Calculated properties

## Ge$_{3}$N$_{8}$Si$_{3}$ in #146
GLLB-SC results
calculated E$_{gap}$: 4.50 eV

## Al$_{4}$Bi$_{2}$O$_{9}$ in #55, +1% (001) biaxial strain
GGA-PBE results
volume per atom: 12.6 A^3/atom
experiment: unstrained Al4Bi2O9 (Pbam): volume 11.87 Å³/atom (diffraction)

## Li3Ca3CdPb in R-3m
MACE-MPA-0 (machine-learned potential) results
volume per atom: 28.0 A^3/atom

## HfSe$_{4}$Zr in #115
PW91 results
volume per atom: 24.1 A^3/atom

## TaNi2 in I4/mmm
EAM (force field) results
remark: doubtful: it relaxed to a cell whose proportions differ from the given one's by over 8%
volume per atom: 12.7 A^3/atom
experiment: volume 13.11 Å³/atom (diffraction)

## RbCl3 in I4/mmm
GGA-PBE results
volume per atom: 30.3 A^3/atom

## TaTi2MoCN3 in P3m1, on the lattice of TaMoW2CN3
r²SCAN results
calculated E$_{gap}$: 0.00 eV

## Al$_{2}$N$_{5}$Sc$_{2}$Y in #160, -3% (0001) biaxial strain
GGA-PBEsol results
volume per atom: 10.1 A^3/atom

## CuIn2 in C2/m
LAK results
density of states within about 0.2 eV of the Fermi energy: 0.313 states/eV per atom
average Fermi velocity: 11.25 10⁵ m/s

## Al$_{2}$Sn in #164, at the lattice parameters of GaAl$_{2}$
GGA-PBE results
average distance from each atom to its closest neighbor: 2.760 Å
average Sn-site bond length (12 nearest neighbors): 2.944 Å

## AsBInSb in #25
GGA-PBE results
volume per atom: 23.6 A^3/atom

## As$_{8}$GeSi$_{3}$Sn$_{2}$ in #6
GGA-PBEsol results
mean first-shell distance ⟨R⟩ for the As site: 2.450 Å

## tantalum(V) oxide (Ta$_{2}$O$_{5}$) in #25, -0.8% (001) biaxial strain
DFT-LDA results
calculated lowest direct bandgap: 2.613 eV
experiment: unstrained Ta2O5 (Amm2): band gap 4.0 eV (powder, diffuse reflectance)

## calcium titanium oxide (CaTiO$_{3}$) in #99, at the lattice parameters of PbTiO$_{3}$
DFT-LDA results
static ε$_{r}$: 53.8
experiment: unstrained CaTiO3 (Pnma): static permittivity 167.7 (ceramic, 298 K, at 1 MHz)

## AlInP$_{2}$ in #115
r²SCAN results
shear modulus (VRH average): 41.73 GPa
Young's modulus E in the Hill approximation: 106.5 GPa
C11: 144.5 GPa
C12: 33.70 GPa
C13: 60.27 GPa

## FeMnPt$_{6}$ in #123
r²SCAN results
magnetic moment per atom: 1.17 μ_B/atom

## Ni4B3 in Pnma
r²SCAN results
volume per atom: 8.2 A^3/atom
experiment: volume 8.36 Å³/atom (diffraction)

## K2PtC2 in P-3m1, +1% uniaxial strain along [11-20]
HSE06@PBE results
calculated lowest direct bandgap: 1.727 eV

## Co$_{2}$NiSi$_{6}$ in #139, +2.4% (001) biaxial strain
GGA-PBE results
density of states within about 0.2 eV of the Fermi energy: 0.259 states/eV per atom
strain energy per atom: 9.218 meV/atom
average of the two in-plane principal stresses (tension taken as positive): 4.621 GPa

## YRu3SnSi in P-6m2
PET-OMat-S (machine-learned potential) results
lowest q = 0 optical phonon frequency ν$_{opt}$ (minus sign if imaginary): -44.38 1/cm

## CdCoO$_{7}$Ta$_{2}$ in #46
PBE+U results
volume per atom: 12.9 A^3/atom

## Co$_{3}$Fe$_{4}$ in #146, under an applied pressure of 10 GPa
GGA-PBE results
a-axis length: 6.403 Å
c lattice constant: 5.923 Å
mass per unit volume: 9.480 g/cm3
average distance from each atom to its closest neighbor: 2.409 Å
shortest bond length from Fe to its first coordination sphere: 2.408 Å
longest Fe–neighbour distance in the first coordination sphere: 2.431 Å

## Ag$_{5}$CuGaSn in #25
GGA-PBE results
density of states within about 0.2 eV of the Fermi energy: 0.272 states/eV per atom

## AsInNSb in #156, at the lattice parameters of InGaNAs
GGA-PBE results
density of states within about 0.2 eV of the Fermi energy: 0.342 states/eV per atom

## InGa2AlSe6 in Cm
GGA-PBEsol results
electron effective mass: 0.15 m_0

## Cd$_{4}$S$_{3}$Se in #25
r²SCAN results
lowest q = 0 optical phonon frequency ν$_{opt}$ (minus sign if imaginary): 41.05 1/cm

## CuGa$_{3}$Sm in #119
r²SCAN results
magnetic moment per atom: 1.15 μ_B/atom

## InN$_{3}$Sc$_{2}$ in #164, under an applied pressure of 1.5 GPa
GGA-PBEsol results
electron effective mass: 0.51 m_0

## lead zirconate titanate 50/50 (Pb$_{2}$ZrTiO$_{6}$) in #99, +1.2% (001) biaxial strain
GGA-PBEsol results
a-axis length: 4.037 Å
c lattice constant: 8.289 Å
mass per unit volume: 7.984 g/cm3
average distance from each atom to its closest neighbor: 2.073 Å
shortest bond length from Ti to its first coordination sphere: 1.773 Å
longest Ti–neighbour distance in the first coordination sphere: 1.773 Å

## MoS$_{2}$Se$_{2}$W in #156, -0.75% (0001) biaxial strain
vdW-DF-C09 results
hole effective mass (harmonic mean over directions): 0.832 m_0

## CdHgS$_{3}$Zn in #156, -3.6% (0001) biaxial strain
GGA-PBEsol results
volume per atom: 22.1 A^3/atom

## Al$_{5}$AuCo$_{2}$MnPt in #6, at the lattice parameters of Al$_{5}$Co$_{2}$MnPtNi
GGA-PBEsol results
magnetic moment per atom: 0.17 μ_B/atom